Calculated properties

[LDA] NiCoSi2 in P4/mmm, no. 123 (remark: without LO-TO splitting): top zone-centre optical mode = 403 cm⁻¹
[PBEsol] CaGaO in P4/nmm (remark: without LO-TO splitting): top zone-centre optical mode = 384 cm⁻¹
[PET-OMAD-S (machine-learned potential)] tetragonal TaNi3 (remark: without LO-TO splitting): top zone-centre optical mode = 244 cm⁻¹
[PET-OMAD-S (machine-learned potential)] Hf2TiC2N in P-3m1, no. 164 (remark: without LO-TO splitting): top zone-centre optical mode = 661 cm⁻¹
[PBEsol] KNa2CuO2 in I4mm, no. 107 (remark: without LO-TO splitting): top zone-centre optical mode = 625 cm⁻¹
[r2SCAN] TaVMoC2 in R3m (remark: without LO-TO splitting): top zone-centre optical mode = 667 cm⁻¹
[LDA] NaCl-type calcium telluride (remark: without LO-TO splitting): top zone-centre optical mode = 171 cm⁻¹
[PBE] TaVN2 in P-6m2, no. 187 (remark: without LO-TO splitting): top zone-centre optical mode = 628 cm⁻¹
[PBEsol] rock salt sodium bromide, at 2 GPa (remark: without LO-TO splitting): top zone-centre optical mode = 168 cm⁻¹ [measured: NaBr (Fm-3m): highest zone-centre phonon = 135 cm⁻¹ (film, far-infrared transmission)]
[PET-MAD-S 1.6 (machine-learned potential)] Zr2TiN in P63/mmc, no. 194 (remark: without LO-TO splitting): top zone-centre optical mode = 452 cm⁻¹
[r2SCAN] AgCuGa in P3m1, no. 156 (remark: without LO-TO splitting): top zone-centre optical mode = 203 cm⁻¹
[PBEsol] NbRuCo2 in P4/mmm, no. 123 (remark: without LO-TO splitting): top zone-centre optical mode = 240 cm⁻¹
[PBEsol] CdO in Fm-3m, at 4 GPa (remark: without LO-TO splitting): top zone-centre optical mode = 282 cm⁻¹ [measured: CdO (rocksalt, Fm-3m) at ambient pressure: highest zone-centre phonon = 262 cm⁻¹ (infrared measurements)]
[PBEsol] CdSc2Se4 in I-4, no. 82 (remark: without LO-TO splitting): top zone-centre optical mode = 288 cm⁻¹
[PBEsol] NbVSi in P3m1 (remark: without LO-TO splitting): top zone-centre optical mode = 420 cm⁻¹
[PBEsol] A15 Ti3Ir (remark: without LO-TO splitting): top zone-centre optical mode = 324 cm⁻¹